DFT results

Formula & Space group & Case & measured & Theory & Mean atomic volume [Å³ per atom] \\
\hline
Li4UO5 & I4/m & +0.75% biaxial strain in the (001) plane & - & DFT (r2SCAN) & 10.0 \\
CdHgP4Si2 & I-4 & - & - & DFT (PBEsol) & 20.9 \\
Hf2S4Se2Sn & P3m1 & -0.75% biaxial strain parallel to (0001) & - & DFT (LDA) & 21.8 \\
AlBaGeH & P3m1 & +1.5% uniaxial strain parallel to [0001] & unstrained AlBaGeH (P3m1): volume 21.32 Å³/atom (300 K, diffraction) & PET-OMAD-S (machine-learned potential) & 21.0 \\
MnRh5Ni2 & I4/mmm & - & - & DFT (r2SCAN) & 13.0 \\
CaCs2O7V2 & I4/mmm & - & - & PBE+U & 15.5 \\
Ni8B3C & P422 & +2.4% biaxial strain in the (110) plane & - & DFT (PBEsol) & 8.7 \\
O6Pt3Tc & Cmmm & - & - & hybrid DFT (HSE06) & 11.1 \\